formula, symmetry, case, method, remark, result, expt.
NdTm₃S₆, "P2₁/m, no. 11", -, DFT-r2SCAN, -, shear modulus 47 GPa; Young's modulus 120 GPa, -
BiMg2O2(AsO4), Cmcm, -, DFT-HSE06, -, magnetic moment 0.00 μB per atom, -
La₁₅Ni₂₀BP₂₀O₁₀, "I4/m, no. 87", no spin, DFT-r2SCAN, -, volume 16.3 Å³ per atom, -
BeGeN₂, "Pca2₁, no. 29", "neutral beryllium vacancy (V_Be), Be-rich", DFT-r2SCAN, -, formation energy 6.49 eV, -
Th₂Cu₂Sn, "P4/mbm, no. 127", -, DFT-r2SCAN, -, shear modulus 30 GPa; Young's modulus 82 GPa, -
tetrataenite (FeNi), -, (101)-oriented surface, DFT-r2SCAN, -, adsorption energy of whole H2 in r2SCAN -0.15 eV, -
Y₄Si₃, "I4̄3d, no. 220", -, DFT-r2SCAN, -, volume 24.3 Å³ per atom, -
GeTeS, P21/c, -, DFT-r2SCAN, -, electronic permittivity by r2SCAN 7.17, -
Mg₂PN₃, "Cmc2₁, no. 36", -, HSE06+D3, -, computed band gap 5.35 eV, "band gap = 5.0 eV (powder, diffuse reflectance)"
LuZnFeO4, R3m, -, DFT-r2SCAN, -, "gain of a non-collinear order over the lowest collinear one 8.7 meV per magnetic atom; gain of a non-collinear order with the crystal held 18.4 meV per magnetic atom; gain of a non-coplanar order over the lowest flat or collinear one 0.0 meV per magnetic atom; gain of the lowest order found, collinear or not, over the try's own 8.7 meV per magnetic atom; angle between the nearest spins that lie on no one line 120 °; net moment per magnetic atom with spins free to turn 0.00 μB", -
(101̄0) Ta₂InC surface, "P6₃/mmc, no. 194", -, DFT-r2SCAN, -, surface energy 1.81 J/m², -
K4MgF6, R-3c, (12-32) surface, r2SCAN+rVV10, -, surface energy 0.53 J/m², -
Sr₃GeO, "Pnma, no. 62", -, DFT-r2SCAN, -, shear modulus 36 GPa; Young's modulus 86 GPa, -
Pr₂Pt₄Zn₃, "Cmce, no. 64", -, r2SCAN+rVV10, -, shear modulus 39 GPa; Young's modulus 107 GPa, -
Ag2In2Te3S, C2, -, DFT-r2SCAN, -, formation energy -0.41 eV per atom, -
(011) CaY₂BeO₅ surface, "Pna2₁, no. 33", -, DFT-r2SCAN, may be polar, surface energy 1.42 J/m², -